compound  space group  case  method  theoretical band gap [eV]  experiment
Na<sub>3</sub>AsS<sub>4</sub> (sodium thioarsenate)  P-42<sub>1</sub>c  -  HSE06@PBE  2.51  -
zinc-blende tin carbide  -  (110)-oriented surface, 5.3 Å film, hydrogen-capped  HSE06+D3(BJ)  3.13  -
InGaN<sub>2</sub>  I-42d  (110)-oriented surface, 6.8 Å film  PBE0@PBE  2.26  In0.5Ga0.5N (alloy, wurtzite, P63mc): band gap 1.75 eV (film, 295 K, optical absorption)
Cd2SSe  P4/mmm  (110) surface, 11.0 Å film  revPBE  0.16  -
hexagonal close-packed zirconium  -  (0001)-oriented surface, 5.2 Å film  PBE  0.00  bulk Zr (P63/mmc): band gap 0 eV (a metal, no gap)
SrCd<sub>2</sub>P<sub>2</sub>  P-3m1  (0001)-oriented surface, 7.3 Å film  HSE06@PBE  1.41  SrCd2P2 (P-3m1): band gap 1.29 eV (a direct gap, at 298 K, by photoluminescence, on a powder)
Hf3ZrSe8  P-3m1  sheet, 2 layers  LDA  0.31  -
Hf<sub>4</sub>ZrSc<sub>3</sub>Si<sub>4</sub>Ge<sub>4</sub>  Cm  -  PBEsol  0.00  -
Sc<sub>3</sub>GaO<sub>6</sub>  R3  -  LDA  4.20  -
defect chalcopyrite cadmium indium selenide  -  -  HSE03  1.61  band gap 1.3 eV (β, indirect, absorption edge)
gray arsenic  R-3m  -  r2SCAN  0.00  As (amorphous): band gap 1.18 eV (300 K)
WVS4  C2/m, no. 12  2D form, 4L  optB88-vdW  0.00  -